Simulation summary

compound	space group	system	method	remark	result	measured
Cr-Ta compound Cr$_8$Ta	I4/mmm	-	MACE-MPA-0 (machine-learned potential)	-	V/N 12.6 A^3/atom	-
IrHgS4	P2/m	-	rev-vdW-DF2	-	calculated band-gap energy 0.00 eV	-
Mn-Fe-Al compound MnFe$_2$Al$_4$	R$\bar{3}$m	at 10 GPa	PBEsol+DMFT	-	largest long-lived d-shell local moment in the paramagnetic state 2.819 μ_B; maximum equal-time d-shell moment 3.099 μ_B	-
Sr-Ir-Co-Pd compound Sr$_8$Ir$_4$CoPd$_3$	R3m	-	PBEsol	-	heat of formation -0.20 eV per atom	-
TiZrVTe6	Cm	-	r²SCAN+rVV10	-	V/N 28.1 A^3/atom	-
Ba$_4$PI$_5$	Immm	-	PET-OMAD-S (machine-learned potential)	without LO-TO splitting	ω$_{max}$(Γ) 184 cm⁻¹	-
V-W-Fe compound V$_2$WFe	Fm$\bar{3}$m	-	PBEsol	-	ν (Hill average) 0.297; longitudinal sound velocity v$_l$ (polycrystalline) 6.124 km s⁻¹; transverse elastic wave velocity in the polycrystal 3.289 km s⁻¹; θ$_D$ from the mean sound velocity 467.7 K	-
barium gold zinc phosphide Ba$_3$Au$_2$Zn$_2$P$_4$	P$\bar{3}$m1	at 4 GPa	HSE06	-	near-Fermi-level density of states (DOS, window half-width ≈ 0.4 eV) 0.096 states/eV per atom	-
Rh-Ag-Ni-Al compound RhAgNiAl$_5$	P3m1	at 6 GPa	HSE12s	-	calculated band-gap energy 0.00 eV	-
ordered Cs$_{0.5}$K$_{1.5}$S	P$\bar{4}$m2	-	PBEsol	-	V/N 35.5 A^3/atom	-
cobalt nickel tin silicide Co$_6$NiSn$_2$Si$_2$	P3m1	on the lattice of Co6NiGe2Si2	mBEEF	-	near-Fermi-level density of states (DOS, window half-width ≈ 0.4 eV) 0.571 states/eV per atom; spin polarization ratio near the Fermi energy -16.12 %; highest spin moment of any atom 1.501 μ_B	-
manganese phosphide Mn$_3$P	I$\bar{4}$	-	HSE06	-	calculated band-gap energy 0.00 eV	band gap = 0 eV (a metal, no gap)